{"formula": "Zn2AsBr", "sg": "I-42d, no. 122", "xc": "r2SCAN meta-GGA", "formation energy [eV/atom]": -0.6}
{"formula": "AgPtLa2", "sg": "P4/mmm, no. 123", "xc": "DFT (PBEsol)", "formation energy [eV/atom]": -0.6}
{"formula": "Sc2TeSe", "sg": "P-6m2, no. 187", "xc": "rSCAN", "formation energy [eV/atom]": -1.6}
{"formula": "Sn2LaKO6", "sg": "C2/m, no. 12", "xc": "TM", "formation energy [eV/atom]": -2.1}
{"formula": "Ti2TaSi2", "sg": "P4/mbm", "xc": "AM05", "formation energy [eV/atom]": -0.9}
{"formula": "Ga3InP4", "sg": "P3m1, no. 156", "xc": "PET-OMat-S (machine-learned potential)", "formation energy [eV/atom]": -0.3}
{"formula": "ZnBeSe2", "sg": "I-42d, no. 122", "xc": "DFT (PBEsol)", "formation energy [eV/atom]": -0.7}
{"formula": "Pd7Pb", "sg": "I4/mmm", "xc": "HSE06 hybrid DFT", "formation energy [eV/atom]": -0.3}
{"formula": "Cu2GeSe3", "sg": "Cmc21, no. 36", "experiment": "Cu2GeSe3 (Cc): formation enthalpy = -173.9 kJ/mol (powder, 298 K, EMF with a solid Cu+ electrolyte)", "xc": "r2SCAN meta-GGA", "formation energy [eV/atom]": -0.3}
{"formula": "HfIr5Al4", "sg": "P4/mmm", "xc": "HSE06 hybrid DFT", "formation energy [eV/atom]": -1.2}
{"formula": "Ba2SiSe4", "sg": "P21/m", "xc": "AM05", "remark": "doubtful: it includes the strain energy of another functional's geometry", "formation energy [eV/atom]": -1.5}
{"formula": "AgCuF6", "sg": "P312", "xc": "SevenNet-l3i5 (machine-learned potential)", "formation energy [eV/atom]": -1.2}